First-principles data

rhombohedral potassium niobate (R3m, rhombohedral)
functional: a fit to the RPA's screening (on r2SCAN's bands)
screening wave vector: 1.40 Å⁻¹

Sr2CrVO7F (P21), temperature: 300
functional: Boltzmann equation in PET-MAD, on a structure that the potential relaxed and DFT didn't
ratio of coherences' conductivity κ<sub>C</sub> to total lattice thermal conductivity at 300 K (Boltzmann equation, machine-learned force field): 52.83 %
4-phonon scattering normalised by total scattering for heat-transporting modes at 300 K (phonon Boltzmann equation, MLFF): 26.0 %
Λ<sub>50</sub> at 300 K (phonon BTE, MLIP): 3.2 nm
κ<sub>L</sub> along a at 300 K (MLIP, BTE): 0.92 W/(m K)
phononic thermal conductivity κ<sub>ph</sub> parallel to the crystallographic b axis at 300 K from the BTE with a machine learning potential (MLP): 0.88 W/(m K)
κ<sub>L</sub>,c(300 K) from MLIP + phonon BTE: 0.89 W/(m K)

MoB<sub>3</sub>As<sub>5</sub> (P3m1, trigonal)
functional: DFT-r2SCAN
heat of formation: -0.13 eV atom⁻¹

HgAl<sub>2</sub>SiSb<sub>4</sub> (I-42m, tetragonal)
functional: DFT-HSE06
calculated band-gap energy: 1.10 eV

Ge3P5 (Cm)
functional: DFT-HSE06
net magnetization: 0.00 μ_B/atom

CaTa3ON5 (Cmcm), (110) surface
functional: DFT-r2SCAN
E<sub>vac</sub> − E<sub>VBM</sub>: 5.04 eV

Hf<sub>2</sub>SnO<sub>6</sub> (Pbcn, orthorhombic)
functional: DFT-r2SCAN
heat of formation: -3.12 eV atom⁻¹

Nb5SiSb2 (Pnma), (100) surface
functional: r2SCAN+rVV10
surface energy σ: 1.66 J/m^2

MnNb<sub>3</sub>S<sub>6</sub> (P6<sub>3</sub>22, hexagonal)
functional: DFT-r2SCAN
calculated band-gap energy: 0.00 eV
observed: band gap = 0 eV (metallic, no gap)

rutile niobium dioxide
functional: DFT-r2SCAN
lowest principal plasma energy: 3.10 eV
second-largest principal plasma energy ħω_p as a fraction of the largest: 0.47
flat-surface solar absorptance: 56 %
luminous transmittance in daylight (20 nm film): 79 %

GaSbSe (Pnma, orthorhombic)
functional: DFT-HSE06
calculated band-gap energy: 1.38 eV

BaSr<sub>3</sub>Mn<sub>4</sub>O<sub>12</sub> (P-3m1, trigonal)
functional: r2SCAN+U
heat of formation: -2.54 eV atom⁻¹

Sn3GeS4 (R3)
functional: r2SCANh
ε(0): 22.1

Co<sub>3</sub>BeSi<sub>4</sub> (C2/m, monoclinic)
functional: isotropic Eliashberg theory in PBEsol
superconducting critical temperature T<sub>c</sub> from the isotropic Eliashberg equations: 1.2 K

Pd3Zn4 (I4/mmm)
functional: DFT-r2SCAN
net magnetization: 0.00 μ_B/atom

BeB<sub>2</sub>S<sub>4</sub> (I-4, tetragonal)
functional: GW (G₀W₀@r2SCAN)
calculated band-gap energy: 3.78 eV

PtTl2 (I4/mcm)
functional: r2SCAN, intrinsic part, bands filled at 300 K
spin Hall conductivity (r2SCAN): 900 ħ/e S/cm
unconventional spin Hall conductivity (r²SCAN, spin polarisation along the spin flow): 213 ħ/e S/cm

MgMnF4 (Cmmm)
functional: r2SCAN+U, at 300 K with vibrations
atomic volume at 300 K with phonon contributions (r2SCAN+U): 12.17 Å³/atom

Bi<sub>3</sub>SbSe<sub>3</sub> (P2<sub>1</sub>/m, monoclinic)
functional: r2SCAN+rVV10 with the gap of HSE06, with independent particles
248 nm k value of the film: 2.55
Re(ñ) of the film at 248 nm: 1.08

KSbO(OH)4 (P4/m)
functional: DFT-HSE06
calculated band-gap energy: 3.96 eV

TaCuSi (Pnma, orthorhombic), (101) surface
functional: DFT-r2SCAN
surface energy σ: 2.32 J/m^2

YIn<sub>5</sub>N<sub>6</sub> (P31m, trigonal), temperature: 300, grain: 50
functional: DFT-r2SCAN
c-axis phonon thermal conductivity κ<sub>ph</sub> at T = 300 K (Boltzmann transport equation, r²SCAN meta-GGA): 55.87 W/(m K)
ratio of polycrystalline to single-crystal lattice thermal conductivity for 50 nm grains at 300 K in r2SCAN: 31 %

magnesium chloride (Fd-3m, cubic)
functional: PBE0
remark: without LO-TO splitting
highest phonon wavenumber at q = 0 (without LO–TO splitting): 355 cm-1

Sc<sub>2</sub>NH<sub>2</sub> (P-3m1, trigonal)
functional: DFT-r2SCAN
net magnetization: 0.00 μ_B/atom

YAl<sub>2</sub>N<sub>3</sub> (Cmc2<sub>1</sub>, orthorhombic)
functional: DFT-r2SCAN
remark: without LO-TO splitting
highest phonon wavenumber at q = 0 (without LO–TO splitting): 757 cm-1

SiC (Pm-3n)
functional: DFT-HSE06
cell volume per atom: 12.5 Å³/atom
observed: SiC (24-layer polytype, R3m): volume = 10.37 Å³/atom (diffraction)

monocalcium aluminate (I-4, tetragonal)
functional: DFT-r2SCAN
volumetric mass density: 2.75 g/cc
formation energy with respect to competing phases: 77 meV/atom
atomization energy per atom: 6.20 eV atom⁻¹
observed: CaAl2O4 (P21/c): density = 2.98 g/cm³

SiTeS (P2<sub>1</sub>/c, monoclinic)
functional: r2SCAN+rVV10
lattice thermal conductivity κ<sub>a</sub> at 300 K from r2SCAN BTE calculations: 1.02 W/(m K)
phonon thermal conductivity along b at 300 K from r²SCAN Boltzmann transport calculations: 1.70 W/(m K)
c-axis phonon thermal conductivity κ<sub>ph</sub> at T = 300 K (Boltzmann transport equation, r²SCAN meta-GGA): 3.20 W/(m K)
Λ<sub>50</sub> at 300 K (phonon BTE, r2SCAN): 22.8 nm
average lattice thermal conductivity κ<sub>L</sub> at 300 K without isotope scattering (Boltzmann transport equation, r2SCAN): 1.95 W/(m K)
r2SCAN BTE 4ph share of heat-carrying phonon scattering at T = 300 K: 15.5 %

HgCd3Se4 (P-4m2), (001) surface
functional: r2SCAN+rVV10
surface energy σ: 0.26 J/m^2

Fe<sub>2</sub>VAl (I-4m2, tetragonal)
functional: DFT-HSE06
calculated band-gap energy: 0.00 eV

YBiAlTe<sub>3</sub> (P-3m1, trigonal)
functional: r2SCAN+D4
net magnetization: 0.00 μ_B/atom

Cs<sub>3</sub>KHf<sub>2</sub>O<sub>6</sub> (Ama2, orthorhombic)
functional: r2SCAN, harmonic
softest optical mode frequency at the Γ point (r2SCAN, negative for an unstable mode): 26 cm-1
frequency of the top phonon branch at Γ at the r2SCAN level, ignoring LO-TO splitting: 712 cm-1
lowest cell-doubling phonon frequency (r2SCAN, negative if imaginary): 17 cm-1
phonon ω<sub>min</sub> (r2SCAN, negative if imaginary, else 0): 0 cm-1
ω<sub>max</sub> (r2SCAN): 734 cm-1
first moment of the normalized r2SCAN phonon density of states: 243 cm-1